{"compound": "NaCl2", "space_group": "C2/m", "method": "HSE06 hybrid DFT", "remark": "doubtful: it relaxed to a cell whose proportions differ from the given one's by over 8%", "calculated smallest direct gap [eV]": 4.369}
{"compound": "NaAgTe", "space_group": "P63/mmc", "method": "DFT (PBEsol)", "calculated smallest direct gap [eV]": 0.227}
{"compound": "Cu2MgTe2", "space_group": "R-3m", "method": "HSE06 hybrid DFT", "calculated smallest direct gap [eV]": 1.545}
{"compound": "AlGa3N4", "space_group": "R-3m", "system": "using the Sc3AlN4 cell parameters", "expt.": "AlGa3N4 (alloy, P63mc): band gap 3.95 eV (film, 106 nm, 300 K, spectroscopic ellipsometry)", "method": "revTPSS", "calculated smallest direct gap [eV]": 0.892}
{"compound": "monoclinic GaTe", "space_group": "C2/m", "system": "+4.5% uniaxial strain along [010]", "expt.": "unstrained GaTe (monoclinic layered, C2/m): band gap 1.66 eV (photoluminescence)", "method": "HSEsol", "calculated smallest direct gap [eV]": 1.209}
{"compound": "ScHfSbO6", "space_group": "P312", "method": "DD-r²SCANH+SOC", "calculated smallest direct gap [eV]": 6.013}
{"compound": "Be2Mg2OTe3", "space_group": "P-4m2", "method": "r2SCAN meta-GGA", "calculated smallest direct gap [eV]": 1.681}
{"compound": "CdPb6Se7", "space_group": "I4/mmm", "system": "(110) in-plane biaxial strain of +0.5%", "method": "HSE06 hybrid DFT", "calculated smallest direct gap [eV]": 0.980, "energy relative to the unstrained cell [meV/atom]": 0.508, "mean in-plane stress, positive in tension [GPa]": 0.566}
{"compound": "monoclinic barium carbonate", "system": "at 12 GPa", "method": "DFT (PBEsol)", "calculated smallest direct gap [eV]": 4.810}
{"compound": "InScN2", "space_group": "C2/m", "system": "+2.4% strain applied along the [001] axis", "method": "HSE06 hybrid DFT", "calculated smallest direct gap [eV]": 2.636}
{"compound": "Hg3Cd3Se2S4", "space_group": "Cm", "method": "HISS", "calculated smallest direct gap [eV]": 1.458}
{"compound": "Zn4S3Te", "space_group": "R3m", "system": "-4.5% strain applied along the [0001] axis", "method": "HSE06 hybrid DFT", "calculated smallest direct gap [eV]": 1.431, "energy relative to the unstrained cell [meV/atom]": 15.24, "uniaxial stress, positive in tension [GPa]": -4.823}
{"compound": "tetragonal zircon bismuth vanadate", "space_group": "I41/amd", "method": "HSE06 hybrid DFT", "calculated smallest direct gap [eV]": 3.732}
{"compound": "OsIn3", "space_group": "P42/mnm", "method": "HSE06 hybrid DFT", "calculated smallest direct gap [eV]": 1.224, "shear modulus (Hill average) [GPa]": 63.58, "Young's modulus (Hill average) [GPa]": 159.3, "elastic constant C11 [GPa]": 190.3, "elastic constant C12 [GPa]": 71.94, "elastic constant C13 [GPa]": 76.31}
{"compound": "Al2BAs3", "space_group": "I-4m2", "system": "at 8 GPa", "method": "r²SCANh", "calculated smallest direct gap [eV]": 1.704}
{"compound": "magnesium iodide", "space_group": "R-3m", "method": "DFT-LDA", "calculated smallest direct gap [eV]": 3.522}
{"compound": "rock-salt BaSe", "space_group": "Fm-3m", "expt.": "smallest direct gap 3.66 eV (NaCl structure, 2 K, at X)", "method": "B3LYP", "calculated smallest direct gap [eV]": 3.503}
{"compound": "Pd3Rb2Se4", "space_group": "Fmmm", "method": "HSE06 hybrid DFT", "calculated smallest direct gap [eV]": 1.993}
{"compound": "Zr2SSe3", "space_group": "C2/m", "method": "HSE03", "calculated smallest direct gap [eV]": 0.944}
{"compound": "Zn4SnSe5", "space_group": "Imm2", "method": "HSE06 hybrid DFT", "calculated smallest direct gap [eV]": 1.799}
{"compound": "ScNa2AsS4", "space_group": "P2/m", "system": "using the Na2ScSbS4 cell parameters", "method": "HSE06 hybrid DFT", "calculated smallest direct gap [eV]": 2.305}
{"compound": "Bi5SbWO12", "space_group": "P1", "system": "+4.5% (010) biaxial strain, out-of-plane dimension fixed", "method": "DFT (PBEsol)", "calculated smallest direct gap [eV]": 2.441}
{"compound": "BiCu2LiS4", "space_group": "I-42m", "system": "(001) in-plane biaxial strain of -1.5%", "method": "HSE06 hybrid DFT", "remark": "doubtful", "calculated smallest direct gap [eV]": 0.223}
{"compound": "HgCd2STe2", "space_group": "I-4m2", "method": "MGGAC", "calculated smallest direct gap [eV]": 1.100}